Simulation summary

Within SevenNet-0 (machine-learned potential), orthorhombic LuTaN₂O [Ima2] is found to have an enthalpy of formation of -1.97 eV atom⁻¹.

Within HSE06, orthorhombic Sc₃NiCu₂ [Cmmm] (+3% biaxial strain in the (001) plane) is found to have a calculated bandgap energy of 0.00 eV.

Within PET-OMAD-S (machine-learned potential), cubic NbV₂Mo [F4̄3m] is found to have a bulk modulus B of 179 GPa.

Within PET-MAD-S 1.6 (machine-learned potential), B8 AlAs (-1.2% biaxial strain in the (0001) plane) is found to have a lowest zone-center optical phonon frequency (negative if imaginary) of 157.0 cm^-1.

Nb3Zn2 [I4/mmm] was studied in r2SCAN, where its enthalpy of formation equals 0.05 eV atom⁻¹.

LiMgPtP [F-43m] was studied in PBEsol, where its enthalpy of formation equals -0.58 eV atom⁻¹.

BeSiP2 [I-42d] was studied in HSE06, where its calculated bandgap energy equals 1.87 eV.

Within PBEsol, orthorhombic Ca₂HgSSe₂ [Cmc2₁] is found to have a calculated bandgap energy of 1.48 eV.

Within PBEsol, orthorhombic VMoP₂ [Pmm2] (3 + 3 superlattice) is found to have an electron-phonon resistivity at 300 K of 22.5 μΩ cm.

Within PBEsol, hexagonal Sr₃BAsO₃ [P6₃/mmc] is found to have a lowest zone-center optical phonon frequency (negative if imaginary) of 60.87 cm^-1, a one-third of the trace of the high-frequency dielectric tensor of 5.100, an orientation-averaged phonon thermal conductivity at 300 K of 2.565 W/m-K, a κ_lat ⊥ c at 300 K of 2.671 W/m-K, a c-axis κ_lat at 300 K of 2.352 W/m-K and an isotropic average of the lattice thermal conductivity tensor at 300 K in the absence of isotopic disorder of 2.590 W/m-K.

orthorhombic BaNbB₄ [Cmmm] was studied in PBEsol, where its volume per atom equals 11.6 Å³/atom.

monoclinic In₃AlP₂Sb₂ [Cm] was studied in PBEsol, where its lowest zone-center optical phonon frequency (negative if imaginary) equals 32.44 cm^-1.

Within rev-vdW-DF2, AlBN2 [Cm] (+1% biaxial strain in the (100) plane, other dimensions held) is found to have an energy relative to the unstrained structure of 3.865 meV per atom and a mean biaxial stress (tension positive) of 6.838 GPa.

monoclinic Ca₄LaB₃O₁₀ [Cm] (at 5 GPa) was studied in MACE-MPA-0 (machine-learned potential), where its volume per atom equals 12.6 Å³/atom. As measured, Ca4LaB3O10 (Cm) at ambient pressure has a volume of 13.01 Å³/atom (diffraction).

Within LDA+U, trigonal LuGeTe₃ [P3̄1m] is found to have a hole effective mass (harmonic mean over directions) of 0.269 m_e.

Within r²SCAN+rVV10, cubic YZrF₆ [Fm3̄m] (+0.5% uniaxial strain along [110]) is found to have a calculated bandgap energy of 0.00 eV.

SnS2 [I4/mcm] (on the lattice of PbS2) was studied in PBEsol, where its calculated bandgap energy equals 0.00 eV. When unstrained SnS2 (phase not stated) is measured, the band gap is 2.18 eV (bulk).

trigonal Rh₄S₃OCl₄ [P3m1] was studied in rVV10, where its calculated direct band gap equals 1.014 eV.

Within r2SCAN, tetragonal HfTiSi [P4/nmm] (+2.4% uniaxial strain along [110]) is found to have a mean density of states in a window of roughly ±0.2 eV centred on EF of 0.770 states/eV per atom, an energy relative to the unstrained structure of 6.238 meV per atom and a σ_uniaxial (tensile > 0) of 5.058 GPa.

orthorhombic LaSe₂ [Immm] was studied in HSE06, where its calculated bandgap energy equals 1.88 eV. As measured, LaSe2 (P21/c) has a band gap of 1.06 eV (film, optical transmission).

Within MACE-MPA-0+D3(BJ) (machine-learned potential), monoclinic InGaSSe [Cm] (-1.5% biaxial strain in the (001) plane) is found to have an energy relative to the unstrained structure of 1.225 meV per atom and a mean biaxial stress (tension positive) of -0.538 GPa.

rhombohedral CdPb₃Se₃Te [R3m] was studied in r2SCAN, where its average electron effective mass equals 0.26 m_e.

Within HISS, hexagonal Ti₄ZnInO₂ [P6̄m2] (-1.2% biaxial strain in the (10-10) plane) is found to have a calculated bandgap energy of 0.00 eV.

rhombohedral Na₂PbSnCl₆ [R3] (-3% uniaxial strain along [0001]) was studied in r2SCAN (remark: without LO-TO splitting), where its highest Γ-point phonon frequency equals 231 cm^-1.

Within GAM, gamma-TiCu [P4/nmm] (-2.4% biaxial strain in the (100) plane) is found to have a mean density of states in a window of roughly ±0.2 eV centred on EF of 0.625 states/eV per atom, a Fermi-surface average of vF of 3.615 10⁵ m/s, an energy relative to the unstrained structure of 9.068 meV per atom and a mean biaxial stress (tension positive) of -3.783 GPa.

Within rVV10, CuSeO3 [P-1] (at 8 GPa) (remark: not the ground state) is found to have a lowest zone-center optical phonon frequency (negative if imaginary) of 63.91 cm^-1.

Within r²SCAN+D3(BJ), Hf2Zr2Se3S2Te3 [Pm] is found to have a ρ of 6.210 g/cc, a mean distance to the closest neighbouring atom of 2.682 Å, a unit cell dimension a of 6.513 Å, a b-axis lattice constant of 3.802 Å, a lattice parameter c of 13.21 Å and a lattice angle β of the conventional cell of 90.75 °.

Within HSE06, orthorhombic In₂GaBSb₂As₂ [Pmm2] (on the lattice of In2GaBSb2P2) is found to have a mean density of states in a window of roughly ±0.2 eV centred on EF of 0.036 states/eV per atom.

Within DD-r²SCANH, triclinic AgMgBO₃ [P1̄] is found to have a calculated bandgap energy of 4.32 eV.

MnFeSi8 [Cmmm] was studied in LDA, where its mean density of states in a window of roughly ±0.2 eV centred on EF equals 0.507 states/eV per atom.

Sr3FeCu2O6 [C2/m] was studied in PBEsol (remark: without LO-TO splitting), where its highest Γ-point phonon frequency equals 560 cm^-1.

Ag2Al2STeSe2 [C2] was studied in PET-OMAD-S (machine-learned potential), where its G_VRH equals 18.79 GPa, its E_Hill equals 50.78 GPa, its max. Γ phonon freq. (computed cell) equals 402.7 cm^-1, its mixing energy relative to Ag₂Al₂STe₃ and Ag₂Al₂SSe₃ in the C2 structure equals 5.038 meV per atom, its Poisson's ratio (Voigt–Reuss–Hill average) equals 0.351 and its longitudinal wave speed cL in a polycrystal equals 4.056 km s⁻¹.